First-principles data

With GGA-PBEsol, we obtain for hexagonal Zr2Mo2C3Si (P63mc, No. 186) an elastic stiffness c33 of 363.2 GPa, an elastic stiffness c44 of 193.0 GPa, a Poisson's ratio νH in the Hill approximation of 0.248, a longitudinal sound speed in the polycrystalline material of 7.722 km s⁻¹, a vt (polycrystal) of 4.468 km s⁻¹ and a Debye temperature (elastic) of 634.5 K.
With GGA-PBEsol, we obtain for hexagonal TiMoN2 (P63/mmc, No. 194) an elastic stiffness c33 of 797.7 GPa and an elastic stiffness c44 of 239.6 GPa.
With GGA-PBE, we obtain for tetragonal Li6SiWS8 (P-42m, No. 111) an elastic stiffness c33 of 19.87 GPa and an elastic stiffness c44 of 1.67 GPa.
With GGA-PBEsol, we obtain for trigonal ordered Sc0.5In0.5N (P3m1, No. 156) an elastic stiffness c33 of 157.6 GPa, an elastic stiffness c44 of 48.31 GPa, a Poisson's ratio νH in the Hill approximation of 0.349, a longitudinal sound speed in the polycrystalline material of 6.181 km s⁻¹, a vt (polycrystal) of 2.980 km s⁻¹ and a Debye temperature (elastic) of 406.3 K.
Calculations on ferroelectric LiNbO3 (R3c) with DFT-LDA yield an elastic stiffness c33 of 251.5 GPa, an elastic stiffness c44 of 75.83 GPa, a Poisson's ratio νH in the Hill approximation of 0.249, a longitudinal sound speed in the polycrystalline material of 6.915 km s⁻¹, a vt (polycrystal) of 3.996 km s⁻¹ and a Debye temperature (elastic) of 608.2 K. Experimentally, it has a C33 of 245 GPa (single crystal, constant field), a C44 of 59.65 GPa (single crystal, 299 K), a Poisson's ratio of 0.258 (trigonal, single crystal, 293 K, Hill average of single-crystal constants, adiabatic, resonance), a longitudinal speed of sound of 7300 m/s (single crystal, quasi-longitudinal wave, about 5 deg from Z axis in Y-Z plane), a transverse speed of sound of 3600 m/s (single crystal, quasi-shear wave, about 5 deg from Z axis in Y-Z plane) and a Debye temperature of 583 K (4 to 10 K, calorimetric, niobium-rich crystal, heat capacity).
Calculations on hexagonal zinc selenide with DFT-LDA yield an elastic stiffness c33 of 136.1 GPa, an elastic stiffness c44 of 25.46 GPa, a Poisson's ratio νH in the Hill approximation of 0.312, a longitudinal sound speed in the polycrystalline material of 4.515 km s⁻¹, a vt (polycrystal) of 2.361 km s⁻¹ and a Debye temperature (elastic) of 281.4 K. Experimentally, ZnSe (F-43m) has a Poisson's ratio of 0.28 (polycrystal, CVD), a longitudinal speed of sound of 4.58 km/s, a transverse speed of sound of 2.46 km/s and a Debye temperature of 270 K (calorimetric, T to 0 limit, from fit to heat capacity data).
Calculations on tetragonal SrMgSi (P4/nmm, No. 129) with GGA-PBEsol yield an elastic stiffness c33 of 71.78 GPa, an elastic stiffness c44 of 32.94 GPa, a Poisson's ratio νH in the Hill approximation of 0.207, a longitudinal sound speed in the polycrystalline material of 5.377 km s⁻¹, a vt (polycrystal) of 3.267 km s⁻¹ and a Debye temperature (elastic) of 366.6 K.
With r²SCAN, we obtain for hexagonal Nb3Se4 (P63/m, No. 176) an elastic stiffness c33 of 170.0 GPa, an elastic stiffness c44 of 62.74 GPa, a Poisson's ratio νH in the Hill approximation of 0.249, a longitudinal sound speed in the polycrystalline material of 4.647 km s⁻¹, a vt (polycrystal) of 2.686 km s⁻¹ and a Debye temperature (elastic) of 316.6 K.
With r²SCAN, we obtain for hexagonal MgZn2O3 (P63mc, No. 186) (on the lattice of CdZn2O3) an elastic stiffness c33 of 167.0 GPa, an elastic stiffness c44 of 44.07 GPa, a Poisson's ratio νH in the Hill approximation of 0.252, a longitudinal sound speed in the polycrystalline material of 5.997 km s⁻¹, a vt (polycrystal) of 3.453 km s⁻¹ and a Debye temperature (elastic) of 483.4 K.
Calculations on wurtzite cadmium sulfide with PBEsol+D3(BJ) yield an elastic stiffness c33 of 107.7 GPa, an elastic stiffness c44 of 13.26 GPa, a Poisson's ratio νH in the Hill approximation of 0.403, a longitudinal sound speed in the polycrystalline material of 4.280 km s⁻¹, a vt (polycrystal) of 1.725 km s⁻¹ and a Debye temperature (elastic) of 202.2 K. Experiment gives it a C33 of 94.4 GPa (greenockite, single crystal, 298 K), a C44 of 15.3 GPa (greenockite, single crystal, 298 K, constant electric field), a Poisson's ratio of 0.364 (isotropic average of measured elastic constants), a longitudinal speed of sound of 4.5 km/s (single crystal, 300 K, piezoelectrically active mode), a transverse speed of sound of 1.84 km/s (wurtzite) and a Debye temperature of 215 K (hexagonal).
With PBE+D3(BJ), we obtain for trigonal SnZrNb2S8 (P3m1, No. 156) an elastic stiffness c33 of 48.61 GPa and an elastic stiffness c44 of 15.58 GPa.
Calculations on rhombohedral indium phosphide (R-3m, No. 166) with r2SCAN+D3(BJ)+SOC yield an elastic stiffness c33 of 152.7 GPa and an elastic stiffness c44 of 28.64 GPa.